Q: What does DFT (PBEsol) give for ZrTi3Si8 (C222)?
A: The formation energy from the elements is -0.64 eV/atom.

Task: estimate the DFT (PBEsol) result for GaAlInB5N8 (Pm, monoclinic).
Answer: electron band mass 0.76 m_e

Task: estimate the PBE0 result for HfTi2SiO8 (Pm, monoclinic) (uniaxial strain ∥ [010]: +3%).
Answer: theoretical min. direct gap 4.145 eV

Q: What does DFT-LDA give for SrMg (Pm-3m, cubic) (under 2 GPa pressure) (remark: without LO-TO splitting)?
A: The highest Γ-point phonon frequency is 198 cm⁻¹.

Task: estimate the DFT (PBE) result for Ge3HfTi2O9 (P4/mmm).
Answer: orientationally averaged effective hole mass (harmonic average) 1.585 m_e

Q: What does MACE-MPA-0 (machine-learned potential) give for ScS (scandium monosulphide) (Fm-3m, cubic) (at the lattice parameters of SmS) (remark: without LO-TO splitting)?
A: The highest Γ-point phonon frequency is 125 cm⁻¹.

Task: estimate the optB88-vdW result for InSbSe2Te (R3m, rhombohedral).
Answer: cell volume per atom 29.8 Å³ per atom

Q: What does PET-OMat-S (machine-learned potential) give for ordered Sc0.5Al0.5N (R-3m, rhombohedral) (uniaxial strain ∥ [11-20]: +1%)?
A: The E_strained − E_unstrained is 1.029 meV/atom and the uniaxial normal stress (compression negative) is 3.351 GPa.

Task: estimate the DFT (PBE) result for V2H (C222) (-0.8% biaxial strain in the (100) plane).
Answer: DOS within ~0.2 eV of EF 0.676 states/eV per atom, average vF 3.304 10⁵ m/s, E_strained − E_unstrained 1.331 meV/atom and average of the two in-plane principal stresses (tension taken as positive) -2.757 GPa

In experiments on CdS (P63mc), the hole mass is 0.8 m_e (wurtzite), the shear modulus is 15 GPa (hexagonal, polycrystal, 293 K), the Young's modulus is 45 GPa, the C11 is 90.7 GPa and the C12 is 58.1 GPa (hexagonal, single crystal, constant electric field).
Q: What does DFT (PBEsol) give for wurtzite CdS (P63mc)?
A: The orientationally averaged effective hole mass (harmonic average) is 0.315 m_e, the modulus of rigidity (Hill average) is 17.49 GPa, the Hill-averaged Young's modulus is 47.98 GPa, the c11 is 86.94 GPa and the c12 is 53.30 GPa.

Q: What does DFT (PBE) give for ScGaO3 (Pm-3m, cubic)?
A: The cell volume per atom is 13.4 Å³ per atom.

Task: estimate the PBE+D3(BJ) result for AgAl3 (Pm-3m).
Answer: DOS within ~0.2 eV of EF 0.348 states/eV per atom and average vF 12.93 10⁵ m/s

Task: estimate the MACE-MPA-0 (machine-learned potential) result for Co3IrSi4 (R3, rhombohedral) (remark: without LO-TO splitting).
Answer: highest Γ-point phonon frequency 414 cm⁻¹

Task: estimate the SevenNet-l3i5+D3(BJ) (machine-learned potential) result for CuGaSeTe (I212121).
Answer: incompressibility 63 GPa

Q: What does DFT (PBEsol) give for Mg4Ni3 (C2/m, monoclinic)?
A: The formation energy from the elements is -0.03 eV/atom.

Task: estimate the revPBE result for ordered Ge0.5Si2.5N4 (Pm, monoclinic) ((001)-plane biaxial strain: +3%).
Answer: theoretical min. direct gap 3.818 eV

Q: What does DFT (PBEsol) give for BaSrNiAsO6 (F-43m, cubic) (uniaxial strain ∥ [001]: +1%)?
A: The density is 6.494 g/cm^3, the average nearest-neighbor distance ⟨dNN⟩ is 2.068 Å, the minimum distance from Ni to its nearest neighbors is 1.967 Å, the longest center-to-vertex distance in the Ni coordination polyhedron is 2.005 Å and the strain averaged over the two transverse directions is -0.284 %.

Task: estimate the DFT (r2SCAN) result for Al2PSb (R3m) (at 4 GPa).
Answer: theoretical energy gap 0.68 eV

Q: What does DFT (PBEsol) give for Na2O (Fm-3m) (remark: without LO-TO splitting)?
A: The highest Γ-point phonon frequency is 281 cm⁻¹.

Experiment gives unstrained Cs2O (R-3m) a volume of 33.10 Å³/atom (diffraction).
Task: estimate the DFT (r2SCAN) result for anti-CdCl2-type Cs2O (R-3m) (-0.75% biaxial strain in the (0001) plane).
Answer: cell volume per atom 34.2 Å³ per atom

Q: What does DFT (PBEsol) give for Al6P5As (P-4m2, tetragonal) (under 2 GPa pressure)?
A: The lowest optical-branch frequency at the BZ center (negative for an imaginary mode) is 75.03 cm⁻¹.

Task: estimate the DFT (PBE) result for Ba2TiTaO6 (P4/mmm, tetragonal).
Answer: cell volume per atom 13.6 Å³ per atom

Task: estimate the TPSS result for EuLuCl6 (P-6, hexagonal).
Answer: DOS within ~0.2 eV of EF 0.828 states/eV per atom, DOS spin polarization near EF 99.19 % and largest on-site spin moment 5.987 Bohr magnetons

Q: What does DFT (PBE) give for ordered Ge0.25Si0.75 (Cm, monoclinic) (uniaxial strain ∥ [001]: +1%)?
A: The cell volume per atom is 23.1 Å³ per atom.

Q: What does DFT (PBEsol) give for FeCo4Ni3 (P3m1, trigonal)?
A: The DOS within ~0.2 eV of EF is 1.127 states/eV per atom, the DOS spin polarization near EF is -61.21 % and the largest on-site spin moment is 2.136 Bohr magnetons.

Q: What does DFT (PBE) give for In5AlAs6 (Cm) (-1.5% uniaxial strain along [100])?
A: The E_strained − E_unstrained is 1.545 meV/atom and the uniaxial normal stress (compression negative) is -1.153 GPa.

Task: estimate the DFT (PBE) result for SrCaCu2Sb2 (P-3m1).
Answer: formation energy from the elements -0.69 eV/atom

Q: What does SevenNet-0 (machine-learned potential) give for TiMn2 (P63/mmc) (+1% biaxial strain in the (0001) plane)?
A: The E_strained − E_unstrained is 1.655 meV/atom and the average of the two in-plane principal stresses (tension taken as positive) is 2.057 GPa.

Q: What does PBE+D3 give for CdAl11 (Amm2)?
A: The DOS within ~0.4 eV of EF is 0.383 states/eV per atom.

Q: What does DFT (PBEsol) give for MoNbTi2O8 (C2/m)?
A: The DOS within ~0.4 eV of EF is 0.439 states/eV per atom, the DOS spin polarization near EF is 21.40 % and the largest on-site spin moment is 1.106 Bohr magnetons.

Q: What does DFT (r2SCAN) give for ordered KSn0.5Ge0.5Cl3 (Pm, monoclinic) ((100)-plane biaxial strain: +1.5%)?
A: The cell volume per atom is 30.7 Å³ per atom.

Q: What does DFT (PBE) give for TaWMo (Fmm2, orthorhombic) ((001)-plane biaxial strain: -3%)?
A: The DOS within ~0.2 eV of EF is 0.472 states/eV per atom, the average vF is 7.990 10⁵ m/s, the E_strained − E_unstrained is 41.39 meV/atom and the average of the two in-plane principal stresses (tension taken as positive) is -13.69 GPa.